Calculated properties

We ran PBEsol on CsGeBr3 (No. 62) and found that its atomic volume is 33 Å³ per atom. We ran AM05 on cubic Laves phase NbCr2 (+1.5% equibiaxial strain in (001)) and found that its atomic volume is 14 Å³ per atom. As measured, unstrained NbCr2 (Fd-3m) has a volume of 14.13 Å³/atom (diffraction). We ran r2SCAN+rVV10 on CaTl2Br4 (No. 12) (remark: doubtful: it relaxed to a cell whose proportions differ from the given one's by over 8%) and found that its atomic volume is 33 Å³ per atom. We ran LDA on KLiHgF6 (No. 149) and found that its atomic volume is 15 Å³ per atom. When In2Al2N3As (No. 35) (at a pressure of 3 GPa) is calculated with r2SCAN, the atomic volume is 15 Å³ per atom. We ran MS-B86bl on Ni3Pb (No. 194) and found that its atomic volume is 13 Å³ per atom. When InGa4P5 (No. 160) (ε_[0001] = +2%, uniaxial) is calculated with PBEsol, the atomic volume is 21 Å³ per atom. When SrV2PdSe8 (No. 147) is calculated with LC-ωPBE, the atomic volume is 24 Å³ per atom.